Simulation summary

[revPBE] orthorhombic ordered Ta₀.₇₅Nb₀.₂₅C (space group Fmmm): calculated bandgap energy = 0.00 eV
[LDA] La3Ti2N3O4 (space group I-4m2), at 8 GPa: m_e* = 0.37 m_0
[SevenNet-0 (machine-learned potential)] rhombohedral Pb₂BiTaO₆ (space group R3̄): compression modulus = 111 GPa
[MACE-MPA-0 (machine-learned potential)] rhombohedral ordered Sn₀.₂₅Si₀.₇₅O₂ (space group R3m): lowest zone-centre optic mode frequency (negative when imaginary) = -210.1 1/cm
[PBEsol] CuAu-ordered In₀.₅Ga₀.₅P (remark: without LO-TO splitting): highest phonon wavenumber at q = 0 (without LO–TO splitting) = 337 1/cm; vs measured: In0.5Ga0.5P (alloy, F-43m): highest zone-centre phonon = 372 cm⁻¹ (infrared transmission)
[PBEsol] cubic Li₂AgIn (space group F4̄3m): unit cell dimension a = 6.480 Å, ρ = 5.775 g/cm³, average nearest-neighbor distance = 2.806 Å; vs measured: a = 6.572 Å (diffraction)
[PBE+D3(BJ)] trigonal VSnSe₄ (space group P3̄m1), under uniaxial strain of -1.5% in the [112̄0] direction: calculated bandgap energy = 0.00 eV
[PW91] rhombohedral KTlO₂ (space group R3̄m): volume = 16.6 Å³/atom
[LDA] cubic RuCu (space group Pm3̄m), same cell size and shape as RuAl (remark: doubtful): elastic tensor component C12 = 185.5 GPa, Poisson's ratio (Voigt–Reuss–Hill average) = 0.359
[CHGNet 0.3.0+D3(BJ) (machine-learned potential)] tetragonal ordered CdSe₀.₅S₀.₅ (space group P4̄m2), under uniaxial strain of -1% in the [100] direction (remark: without LO-TO splitting): highest phonon wavenumber at q = 0 (without LO–TO splitting) = 232 1/cm
[LDA] trigonal In₂NP (space group P3m1): volume = 19.8 Å³/atom
[PBEsol] cubic antiperovskite Ca₃SnO, -1.5% isotropic strain within the (001) plane: volume = 21.4 Å³/atom; vs measured: unstrained Ca3SnO (Pm-3m): volume = 22.59 Å³/atom (diffraction)
[PBE] rhombohedral ordered Sc₁.₅Ga₀.₅YN₃ (space group R3): calculated lowest direct bandgap = 2.088 eV
[WC] orthorhombic ordered Zr₀.₅Ti₀.₅GeSi (space group F222), +1.5% isotropic strain within the (001) plane: calculated bandgap energy = 0.00 eV
[PET-OMat-S+D3(BJ) (machine-learned potential)] Ge5SiN8 (space group R-3m): ΔH_f = -0.32 eV/atom
[LDA] GeSe, 2D sheet, ε = +4.8% along the shortest lattice translation, zero transverse strain: E_vac − E_VBM = 5.05 eV